First-principles data

## FeAu8 (I4/mmm)
MACE-MPA-0 (machine-learned potential) results
atomic volume: 17.5 Å³ per atom

## orthorhombic GaIn2S (Cmcm, no. 63)
HSE06 hybrid DFT results
atomic volume: 22.6 Å³ per atom

## Zr3VO (Cmcm), spins alternating (001) planes
r2SCAN meta-GGA results
atomic volume: 17.2 Å³ per atom

## tetragonal NiPt2Fe (P4/mmm, no. 123)
EAM (force field) results
atomic volume: 12.7 Å³ per atom

## PbZrO3 (R-3)
HSE06 hybrid DFT results
remark: doubtful: it relaxed to a cell whose proportions differ from the given one's by over 8%
atomic volume: 18.8 Å³ per atom
expt.: PbZrO3 (Pbam): volume 14.25 Å³/atom (300 K, diffraction)

## BaCa2Hg4 (Immm)
r2SCAN meta-GGA results
atomic volume: 29.7 Å³ per atom

## monoclinic SnGeSi4 (Cm, no. 8)
PET-OMAD-S (machine-learned potential) results
atomic volume: 22.5 Å³ per atom

## KNaMnCl6 (C2), spins parallel
r2SCAN meta-GGA results
atomic volume: 28.2 Å³ per atom